With DFT-PBEsol, we obtain for GaAlCu2Y [I4mm] a formation energy of -0.41 eV/atom.

With DFT-PBEsol, we obtain for Sr2IrInO6 [C2/m] (+1.5% biaxial strain in the (001) plane) a volume of 13.3 Å³/atom.

Calculations on AlKTe2 [P42/m] (+3% biaxial strain in the (001) plane) with MACE-MPA-0+D3(BJ) (machine-learned potential) yield a volume of 47.6 Å³/atom.

With DFT-r2SCAN, we obtain for Ag2ZnSiS4 [Pc] (+1.5% uniaxial strain along [001]) a hole mass (harmonic mean over directions) of 0.934 m_e, an energy relative to the unstrained cell of 0.761 meV/atom and a uniaxial stress, positive in tension of 0.823 GPa.

Calculations on Ru2ZrN [P4/nmm] with PET-OMat-S (machine-learned potential) (remark: doubtful: the cell is unstable against strain in DFT) yield an elastic constant C11 of 285.3 GPa, an elastic constant C12 of 301.1 GPa, an elastic constant C13 of 134.9 GPa, an elastic constant C33 of 412.1 GPa and an elastic constant C44 of 90.75 GPa.

With DFT-r2SCAN, we obtain for monoclinic Cu2SiS3 [Cc] a lattice constant a of 6.305 Å, a lattice constant b of 11.10 Å, a lattice constant c of 6.286 Å, a density of 3.997 g/cm³, a mean distance to the nearest neighbour of 2.174 Å and a β of the conventional cell of 108.3 °. When it is measured, a = 5.29, c = 10.156 Å (low-temperature form, 298 K, on the paper's own axes) and the density is 3.9 g/cm³ (monoclinic, low-temperature modification, experimental density).

Calculations on NiCaN [P4/mmm] with DFT-r2SCAN yield a volume of 14.9 Å³/atom. In the lab, NiCaN (P42/mmc) shows a volume of 14.98 Å³/atom (diffraction).

With r2SCAN+rVV10, we obtain for AlB4As3P2 [Fmm2] a formation energy of 0.22 eV/atom.

Calculations on TiS2 [P63mc] with r2SCAN+rVV10 yield a density of 3.161 g/cm³, a mean distance to the nearest neighbour of 2.420 Å, a lattice constant a of 3.414 Å, a lattice constant c of 11.66 Å and a mean distance from the Ti site to its 6 nearest neighbours of 2.421 Å. In experiments on TiS2 (P-3m1), the density is 3.22 g/cm³ (approximate).

Calculations on YLaO3 [Imma] (-1% biaxial strain in the (100) plane) with HLE16 yield a hole mass (harmonic mean over directions) of 1.597 m_e.

Calculations on SnMoV2 [Ama2] (+1.5% biaxial strain in the (010) plane) with PET-OMat-S (machine-learned potential) yield a volume of 15.9 Å³/atom.

With DFT-HSE06, we obtain for Hf3SiO [Cmcm] a density of states within about 0.2 eV of the Fermi level of 0.200 states/eV per atom.